Simulation summary

Crystal	Symmetry	Case	Functional	Remark	Result	expt.
BiSb3Te6	Cm	neutral Te vacancy (site 1 of 6), 30-atom cell, μi = μi(pure element)	PBE+D3(BJ)	-	formation energy E_f 1.58 eV	-
SrCu2Sb2	P4/nmm	neutral Sr vacancy, 30-atom cell, from the pure elements	PET-MAD-S 1.6 (machine-learned potential)	-	formation energy E_f 3.53 eV	-
WGeSi	P4/mmm	-	WC	doubtful: it includes the strain energy of another functional's geometry	formation energy -0.19 eV per atom	-
4H-tin disulfide	P63mc	2D form, 1-layer-thick film	HSE06@PBE	-	electron affinity χ 4.93 eV	SnS2 (P-3m1): electron affinity = 4.16 eV (single crystal, 300 K, slight surface contamination, possible band bending, XPS and IPES)
Sr2Cu6P5	I4/mmm	(101) surface, 4.1 Å film	PBE	-	mean density of states in a window of roughly ±0.2 eV centred on EF 0.270 states/eV per atom	-
Ga2NP	P3m1	-	r²SCAN+D3(BJ)	-	mean density of states in a window of roughly ±0.4 eV centred on EF 0.056 states/eV per atom	-
In2AsSb	Cm	-	PBEsol	-	lattice parameter a 6.349 Å; length of lattice vector b 5.684 Å; lattice constant c 6.287 Å; crystallographic density Dx 7.175 g/cm³; mean NN distance 2.803 Å; lattice parameter β (conventional cell) 119.6 degrees	-
Cd3Zn3S4Se2	P3m1	-	PBEsol	-	calculated largest gap near EF 0.762 eV; calculated energy separation between the highest filled and lowest empty states 0.762 eV	-
Ge3Si3N8	Imm2	-	PBEsol	-	calculated largest gap near EF 1.984 eV; calculated energy separation between the highest filled and lowest empty states 1.984 eV	-
Hf2S (dihafnium sulfide)	P63/mmc	neutral N interstitial, simulation box of 24 atoms	PBE	-	mean density of states in a window of roughly ±0.4 eV centred on EF 0.391 states/eV per atom	-
rock salt magnesium oxide	-	-	RPBE	-	V/N 10.1 Å³/atom	volume = 9.35 Å³/atom (300 K, diffraction)
MgZnCl4	-	substitutional Cu on the Zn site in a sheet, x_Cu = 25%	HSE06+D3(BJ)	-	electron affinity χ 5.80 eV	-
VNbO4	I41md	(110)-oriented surface, 4.7 Å thin film	PBE+U	doubtful: it includes the strain energy of another functional's geometry	surface formation energy 0.91 J/m²	-
MgSc3In3HfO12	C2	-	PBE	-	electron effective mass 0.49 m₀	-
Sr2CN2Cl2	C2/m	(010)-oriented surface, 6.3 Å thin film	PBEsol	-	electron affinity χ 1.54 eV	-
Si3GeSn2	Imm2	(100)-oriented surface, d_slab = 6.1 Å, hydrogen termination	PBE	doubtful: it includes the strain energy of another functional's geometry	surface energy referenced to the bulk and molecular H2 0.091 J/m²	-
Ti2CoPtSi2	P21/m	-	PBEsol	-	closest atom–atom distance 2.241 Å	-
W4Mo	C2/m	(100)-oriented surface, 12.9 Å thin film	PBEsol	-	mean NN distance 2.622 Å; film thickness measured between the outermost atomic centers 11.21 Å; closest atom–atom distance 2.513 Å	-
AuAg6	R-3	(11-20)-oriented surface, 7.6 Å thin film	EAM (force field)	-	surface formation energy 1.11 J/m²	-
IrPtGe2	Pmc21	-	PET-MAD-S 1.6 (machine-learned potential)	-	formation energy -0.42 eV per atom	-
CaMgSi (calcium magnesium silicide)	Pnma	(010)-oriented surface, 11.0 Å thin film	r2SCAN	-	ionization potential 3.52 eV	-
HfSnO4	P21/m	(010)-oriented surface, 7.0 Å thin film	PBE0@PBE	-	calculated smallest direct gap 5.325 eV	-
La2Ti2O7 (lanthanum dititanate)	Cmc21	substitutional In on the Ti site (site 2 of 2), on 1 of 8 sublattice sites	PBEsol	-	lattice parameter a 3.917 Å; length of lattice vector b 25.53 Å; lattice constant c 5.544 Å; average distance from the dopant site to its 5 nearest neighbors 2.109 Å; volumetric strain based on volume per atom 1.324 %	-
Al2In2P2AsSb	Pmm2	-	BLYP	doubtful: the gap is so narrow that the bands may be inverted	electron effective mass 0.04 m₀	-
cubic spinel zinc indate	-	neutral F interstitial, simulation box of 28 atoms	HSE06	doubtful	calculated largest gap near EF 2.633 eV; net spin magnetization integrated over the cell 0.000 μ_B; max. atomic spin moment ms 0.000 μ_B	-
MoSeTe	P-3m1	2D form, 1-layer-thick film	r²SCAN+D3(BJ)	-	mean NN distance 2.599 Å; distance between the outermost atomic planes 3.459 Å; lattice parameter a 3.420 Å	-
Mg3S2Se	I-4m2	neutral interstitial Mg, 30-atom cell, μi = μi(pure element)	LDA	doubtful: it includes the strain energy of another functional's geometry	formation energy E_f 3.00 eV	-
Ga5P2As3	Imm2	(100)-oriented surface, 5.9 Å thin film	r2SCAN	-	electron affinity χ 4.83 eV	-
wolframite nickel tungstate	-	neutral W on the Ni site, simulation box of 24 atoms	HSE06	not the ground state	calculated largest gap near EF 2.010 eV; calculated energy separation between the highest filled and lowest empty states 0.000 eV; net spin magnetization integrated over the cell 8 μ_B; max. atomic spin moment ms 2.217 μ_B	NiWO4 (P2/c): optical gap = 3.0 eV (from a Tauc plot that assumes an indirect gap, at room temperature, by optical absorption, on a platelet of compacted powder)
BiSbRuFeO6	R3	-	PBEsol	-	mean density of states in a window of roughly ±0.4 eV centred on EF 0.680 states/eV per atom; near-EF spin polarization -5.51 %; max. atomic spin moment ms 3.529 μ_B; alloy formation enthalpy from the R3 parent compounds Bi2RuFeO6 and Sb2RuFeO6 7.507 meV per atom	-
Na3PSe4	P-421c	(100) surface, 11.1 Å film	PBE	-	electron affinity χ 3.91 eV	-
TiMoTe4	C2/m	-	PET-MAD-S 1.6 (machine-learned potential)	doubtful: it includes the strain energy of another functional's geometry	formation energy -0.51 eV per atom	-